When HfZrTa3NbC6 (Cm) (uniaxially strained by +2.25% along [001]) is calculated with r2SCAN, the cell length a is 13.92 angstrom, the b-axis length is 3.187 angstrom, the lattice parameter c is 6.564 angstrom, the density ρ is 11.47 g cm⁻³, the average nearest-neighbour interatomic distance is 2.230 angstrom and the smallest first-neighbour distance of niobium is 2.224 angstrom.
We ran LDA on α-MoB (biaxial ε∥ = -1.2%, (110) plane) and found that its ε⊥ (normal to the (110) plane) is 0.660 %.
We ran PBEsol on BaHfN2 (R3m) (remark: doubtful) and found that its direction-averaged hole mass mh (harmonic mean) is 1.487 mₑ.
We ran PET-OMAD-S (machine-learned potential) on Sc5Al2P7 (C2/m) (biaxial ε∥ = -2%, (010) plane) and found that its energy difference ΔE with respect to the unstrained lattice is 11.93 meV atom⁻¹ and its ⟨σ∥⟩ (tension positive) is -5.699 GPa.
When CdCl2 (R-3m) is calculated with PBE+D3(BJ), the static k value is 7.0.
When GeSi2 (C2/m) (-1.5% uniaxial strain along [100]) is calculated with PBE, the cell length a is 14.40 angstrom, the b-axis length is 3.929 angstrom, the lattice parameter c is 9.417 angstrom, the density ρ is 3.342 g cm⁻³, the average nearest-neighbour interatomic distance is 2.381 angstrom and the smallest first-neighbour distance of silicon is 2.358 angstrom.
We ran PBE on LaAgOSe (P3m1) and found that its density ρ is 5.940 g cm⁻³, its average nearest-neighbour interatomic distance is 2.478 angstrom, its cell length a is 4.239 angstrom, its lattice parameter c is 6.141 angstrom and its ⟨d⟩ from the Se site to its 3 NNs is 2.539 angstrom.
When LiCuBi2S6 (R3) (biaxial ε∥ = +2.4%, (0001) plane) is calculated with r2SCAN, the N(E) within ~0.2 eV of EF is 0.618 states/eV per atom.
Measurements on LiNbO3 (R3c) find a volume of 10.55 Å³/atom (diffraction). When LiNbO3 (R3c) is calculated with LDA, the V/N is 10.1 Å³/atom.
When WMo (R3) (uniaxially strained by +0.5% along [1-100]) is calculated with PET-OMat-S (machine-learned potential), the V/N is 16.3 Å³/atom.
We ran PBE+D3(BJ) on InGaSSe (P-6m2) (+0.75% biaxial strain in the (0001) plane) and found that its energy difference ΔE with respect to the unstrained lattice is 0.834 meV atom⁻¹ and its ⟨σ∥⟩ (tension positive) is 0.694 GPa.
We ran PBE on HgZn3S4 (P3m1) (remark: without LO-TO splitting) and found that its maximum zone-center phonon frequency (no LO-TO splitting) is 321 cm⁻¹.
When TaCr3VN5 (Cm) is calculated with PBEsol, the cell length a is 11.57 angstrom, the b-axis length is 2.744 angstrom, the lattice parameter c is 5.424 angstrom, the density ρ is 8.865 g cm⁻³, the average nearest-neighbour interatomic distance is 2.000 angstrom and the lattice angle β of the conventional cell is 95.10 deg.
We ran PBE on GeSi3 (P3m1) (biaxial ε∥ = +1.5%, (0001) plane) and found that its lowest optical-branch frequency at the BZ center (negative for an imaginary mode) is 86.56 cm⁻¹.
When TiSiC2 (P3m1) is calculated with r2SCAN, the incompressibility is 193 GPa.
When Mg2STe (P3m1) (biaxial ε∥ = +1%, (0001) plane) is calculated with PBEsol, the lowest optical-branch frequency at the BZ center (negative for an imaginary mode) is 29.47 cm⁻¹, the average electronic part of the relative permittivity is 5.080 and the zero-frequency electronic refractive index (directional average) is 2.254.